KYS2 in R-3m, on the lattice of KBiS2 by HSE06@PBE → theoretical smallest direct gap 4.211 eV
K2MgI4 in I4/mmm by PET-MAD-S 1.6 (machine-learned potential) → shear modulus (Hill average) 6.76 GPa, Young's modulus (Hill average) 17.52 GPa, elastic constant C11 27.46 GPa, elastic constant C12 5.30 GPa, elastic constant C13 9.16 GPa, elastic constant C33 26.42 GPa
cubic Na3SbSe4 in I-43m, +0.5% biaxial strain in the (001) plane by PET-OMat-S (machine-learned potential) → volume 27.2 Å³ per atom [measured: unstrained Na3SbSe4 (I-43m): volume 26.38 Å³/atom (diffraction)]
tetragonal lead titanate, at 10 GPa by HSE06 hybrid DFT → theoretical band gap 2.67 eV
Cd2ZnTe3 in I-4m2 by Stillinger-Weber (force field) → volume 32.0 Å³ per atom
wurtzite ZnO in P63mc, -1% biaxial strain in the (0001) plane by r2SCAN meta-GGA → mean electron effective mass 0.19 electron masses [measured: unstrained ZnO (wurtzite, P63mc): electron mass 0.27 m_e]
In4P3Sb in P-43m by MS2 → volume 27.8 Å³ per atom
MgPbS2 in P4/mmm by DFT (PBEsol) → bulk modulus 65 GPa
HfNb3C4 in Pm-3m by DFT (PBEsol) → density 9.306 g/cm³, mean distance to the nearest neighbour 2.242 Å, lattice constant a 4.484 Å, mean distance from Hf to its 6 nearest neighbours 2.242 Å, mean distance from Nb to its 6 nearest neighbours 2.242 Å
Hf2Ge in I4/mcm, +1.2% biaxial strain in the (001) plane by r2SCAN meta-GGA (remark: doubtful: the k-mesh, or the interpolation on it, may be too coarse) → density of states within about 0.2 eV of the Fermi level 0.301 states/eV per atom
Pb2ZnSe2Te in I4/mmm by DFT-LDA (remark: without LO-TO splitting) → highest zone-center phonon frequency 156 cm⁻¹
HfZrN2 in P-6m2 by PET-OMAD-S (machine-learned potential) → lowest optical phonon at the zone centre (negative if imaginary) 151.5 cm⁻¹
β-lead dioxide, at 3 GPa by DFT (PBEsol) → lowest optical phonon at the zone centre (negative if imaginary) -58.37 cm⁻¹
CsCl-type LaTl in Pm-3m by PET-OMAD-S (machine-learned potential) → elastic constant C11 33.30 GPa, elastic constant C12 57.36 GPa, elastic constant C44 25.12 GPa
alpha-Ti in P63/mmc, -2.4% biaxial strain in the (0001) plane by DFT (PBEsol) → resistivity times mean free path, ρλ (in the basal plane) 13.53 10⁻¹⁶ Ω m², resistivity times mean free path, ρλ (along c) 9.373 10⁻¹⁶ Ω m², energy relative to the unstrained cell 12.56 meV/atom, mean in-plane stress, positive in tension -5.044 GPa
HfVB2 in P4/mmm by r2SCAN meta-GGA → volume 11.9 Å³ per atom